According to PBEsol, rocksalt HfB has a volume of 13.8 Å³ per atom. At the r2SCAN level, cubic TiNi2Al (Fm-3m) shows a volume of 12.5 Å³ per atom. According to LDA, tetragonal SrCd2Ge2 (I4/mmm) has a volume of 22.3 Å³ per atom. Experiment gives SrCd2Ge2 (I4/mmm) a volume of 24.18 Å³/atom (diffraction). At the PBEsol level, anti-NiAs-type NbN (-1.2% biaxial strain parallel to (0001)) shows a volume of 10.3 Å³ per atom. Experiment gives unstrained NbN (P63/mmc) a volume of 10.55 Å³/atom (diffraction). According to SevenNet-0 (machine-learned potential), beta-LiAl (Fd-3m) has a volume of 16.1 Å³ per atom. According to Vashishta (force field), zincblende InP (under uniaxial strain of -1.5% in the [001] direction) has a volume of 25.2 Å³ per atom. Experiment gives unstrained InP (F-43m) a volume of 25.41 Å³/atom (diffraction). At the PBE+D3 level, hexagonal CsCl (P63/mmc) shows a volume of 54.0 Å³ per atom. In the lab, CsCl (Pm-3m) shows a volume of 34.84 Å³/atom (diffraction). At the PW91 level, NiAs-type SnCu (under uniaxial strain of -2% in the [0001] direction) shows a volume of 19.3 Å³ per atom. Experiment gives unstrained SnCu (P63/mmc) a volume of 19.33 Å³/atom (diffraction). At the PET-OMAD-S (machine-learned potential) level, tetragonal HfSiC2 (P-4m2) shows a volume of 12.9 Å³ per atom. According to PBE, antifluorite Rb2Se (Fm-3m) (+1.2% biaxial strain in the (001) plane) has a volume of 45.2 Å³ per atom. Measurements on unstrained Rb2Se (Fm-3m) find a volume of 42.97 Å³/atom (diffraction). At the LAK level, BeHgS2 (R3m) (+1.2% uniaxial strain along [0001]) shows a volume of 20.5 Å³ per atom. According to PBEsol, NaN3 (R-3m) has a volume of 14.6 Å³ per atom. At the PBEsol level, hcp Lu shows a volume of 27.6 Å³ per atom. In the lab, it shows a volume of 29.69 Å³/atom (diffraction). At the PBEsol+D3 level, cubic CsSrCl3 shows a volume of 34.6 Å³ per atom. According to PBEsol, zinc-blende AlP (F-43m) (-1% biaxial strain in the (001) plane) has a volume of 20.2 Å³ per atom. At the PBEsol level, tetragonal rutile SnO2 (P = 4 GPa) shows a volume of 12.0 Å³ per atom. As measured, SnO2 (P42/mnm) at ambient pressure has a volume of 11.92 Å³/atom (diffraction).